Calculated properties

1T-NiTe2
functional: optB88-vdW
formation energy per atom: -0.21 eV/atom
experiment: formation enthalpy -21 kcal/mol (298 K)

HgSb4S8 (C2/c), on the r2SCAN+rVV10 structure
functional: r2SCAN+rVV10 with independent particles and HSE06's gap
remark: at long wavelengths
optical refractive index: 3.21
Δn: 0.387

pyrochlore AgSbO3, with r2SCAN cell and atomic positions
functional: DD-r2SCANH with spin-orbit coupling
computed direct band gap: 2.98 eV
experiment: band gap 2.3 eV (powder, spectroscopic ellipsometry)

YNiSi3 (Cmmm)
functional: revPBE+D3
P-wave velocity: 7.30 km s⁻¹
S-wave velocity VS: 4.41 km s⁻¹
Debye temperature θD: 581 K
experiment: Debye temperature 466 K (orthorhombic Cmmm, single crystal, calorimetric, thermal relaxation calorimetry)